Task: estimate the SCAN+rVV10 result for ScZn2 (P-62m) (remark: doubtful: the cell isn't fully relaxed).
Answer: volume 17 Å³ per atom

Q: What does PBEsol give for TaNb2V2Mo (Cmmm)?
A: The volume is 16 Å³ per atom.

Task: estimate the PET-OMAD-S (machine-learned potential) result for CaLa2Hg3 (P4/mmm).
Answer: volume 27 Å³ per atom

Q: What does LDA give for rock-salt GaN (Fm-3m) (-1% biaxial strain in the (111) plane)?
A: The volume is 9 Å³ per atom.
Measurements on unstrained GaN (P63mc) find a volume of 11.52 Å³/atom (diffraction).

Task: estimate the r2SCAN result for Ag2HgGeSe2Te2 (Fmm2) (-1.5% uniaxial strain along [100]).
Answer: volume 29 Å³ per atom

Q: What does PBEsol give for NbMo2Cu (P4/mmm)?
A: The volume is 15 Å³ per atom.

Q: What does PET-OMAD-S (machine-learned potential) give for Cs2HgGeSe4 (I-4)?
A: The volume is 33 Å³ per atom.

Task: estimate the PET-OMAD-S (machine-learned potential) result for CsRbAuBi (Ama2).
Answer: volume 40 Å³ per atom

Q: What does r²SCAN+rVV10 give for BaPbCdO2Br2 (Cm)?
A: The volume is 24 Å³ per atom.

Q: What does HSE06+D3(BJ) give for ZrTiSnS6 (P3m1) (under uniaxial strain of +2% in the [11-20] direction)?
A: The volume is 21 Å³ per atom.

Q: What does PET-MAD-S 1.6 (machine-learned potential) give for SiPb (Iba2)?
A: The volume is 28 Å³ per atom.

Task: estimate the r²SCAN+rVV10 result for 2H-tungsten diselenide.
Answer: volume 21 Å³ per atom
As measured, WSe2 (P63/mmc) has a volume of 20.26 Å³/atom (diffraction).

Task: estimate the MACE-MPA-0+D3(BJ) (machine-learned potential) result for bismuth disulfide (C2/m).
Answer: volume 23 Å³ per atom

Q: What does HSE06 give for In4PBi2Sb (P-4m2)?
A: The volume is 34 Å³ per atom.

Q: What does rVV10 give for HfSeH2 (R-3m) (-1% equibiaxial strain in (0001))?
A: The volume is 13 Å³ per atom.

Q: What does PBEsol give for MgZn4Te2Se3 (Cm)?
A: The volume is 25 Å³ per atom.

Q: What does r2SCAN give for MoSi2C3 (Imm2)?
A: The volume is 11 Å³ per atom.

Task: estimate the PET-OMAD-S (machine-learned potential) result for W2Nb (Cmcm) (+2.4% equibiaxial strain in (100)).
Answer: volume 17 Å³ per atom

Q: What does LDA give for InSnSb (P3m1) (under uniaxial strain of -0.75% in the [0001] direction)?
A: The volume is 28 Å³ per atom.

Task: estimate the r²SCAN+D3(BJ)-ATM result for V2Cu2C (R-3m).
Answer: volume 11 Å³ per atom

Q: What does SevenNet-l3i5 (machine-learned potential) give for MgNbPt2 (Cmmm)?
A: The volume is 17 Å³ per atom.

Task: estimate the rigid-ion Morse (force field) result for Ca2MgO3 (Immm) (pressure: 4.5 GPa).
Answer: volume 12 Å³ per atom

Q: What does HSE06 give for ZrRu4Zn2Ge (P4/mmm)?
A: The volume is 14 Å³ per atom.

Task: estimate the LDA result for Nb2MnRu (Fm-3m).
Answer: volume 14 Å³ per atom

Q: What does HSE06 give for LaY2In (P4/mmm)?
A: The volume is 32 Å³ per atom.

Task: estimate the HSE06 result for PtCu5 (P4/mmm).
Answer: volume 13 Å³ per atom

Task: estimate the BEEF-vdW result for K4Cu3Ag (Pmm2).
Answer: volume 36 Å³ per atom

Task: estimate the HSE06 result for Ni2Si3 (P63/mmc).
Answer: volume 13 Å³ per atom

Task: estimate the r2SCAN result for NaAlSe2 (C2/c) (+1.6% biaxial strain in the (001) plane).
Answer: volume 26 Å³ per atom

Q: What does LDA give for LiSrP (P4/nmm)?
A: The volume is 20 Å³ per atom.

Q: What does rVV10 give for CuAlCOCl4 (P-1) (under uniaxial strain of -0.5% in the [100] direction)?
A: The volume is 23 Å³ per atom.
When unstrained CuAlCOCl4 (P-1) is measured, the volume is 24.41 Å³/atom (298 K, diffraction).

Q: What does r²SCAN+rVV10 give for Hf3S2SeTe3 (R3)?
A: The volume is 27 Å³ per atom.